First-principles data

formula & space group & case & functional & result & experimental value \\
\hline
SnSSe & Ima2 & - & RPA@r2SCAN & formation energy from the elements -0.40 eV atom⁻¹ & - \\
Hf4AuGeC2 & P-6m2 & +3% biaxial strain in the (0001) plane & rev-vdW-DF2 & N(E) within ~0.2 eV of E_F 0.476 states/eV per atom & - \\
fcc argon & - & - & r2SCAN+rVV10 & average volume per atom 33.7 A^3/atom & - \\
ordered Al0.5Ga0.5Te & Cm & - & rVV10 & average volume per atom 31.9 A^3/atom & - \\
ordered Cd0.8Hg0.2S0.8Te0.2 & Cm & - & r2SCAN0 & calculated band-gap energy 1.85 eV & - \\
LiCrS2 & C2/m & at 6 GPa & mBJ & max. atomic spin moment m_s 2.667 Bohr magnetons & LiCrS2 (P-3m1) at ambient pressure: ordered moment 2.26 μB (powder, for Cr, neutron diffraction) \\
EuAgTeF & P4/nmm & +3% [110] uniaxial strain & DFT-PBEsol & unit-cell parameter a 4.272 Å; lattice constant c 9.293 Å; ρ 7.964 g/cm^3; ⟨d_NN⟩ 2.685 Å; d_min(Te–first shell) 2.857 Å; maximum distance from Te to its first-shell neighbors 2.857 Å & - \\
TiIn2AlO6 & R3 & - & WC & N(E) within ~0.2 eV of E_F 0.478 states/eV per atom; near-E_F spin polarization 90.93 %; max. atomic spin moment m_s 0.603 Bohr magnetons & - \\
magnesium aluminate & R3m & -1.2% [11-20] uniaxial strain & DFT (r2SCAN) & average volume per atom 9.4 A^3/atom & unstrained MgAl2O4 (Fd-3m): volume 9.45 Å³/atom (diffraction) \\
A15 Ta3Au & Pm-3n & -2.4% [110] uniaxial strain & DFT (r2SCAN) & average volume per atom 17.6 A^3/atom & unstrained Ta3Au (Pm-3n): volume 17.78 Å³/atom (diffraction) \\
Pt4Ni2Pd3 & Immm & - & MACE-MPA-0 (machine-learned potential) & lowest ω_opt(Γ) (< 0 if imaginary) 79.89 cm^-1 & - \\
mercury tungstate & I41/a & - & hybrid DFT (HSE06) & electron band mass 0.58 m₀ & - \\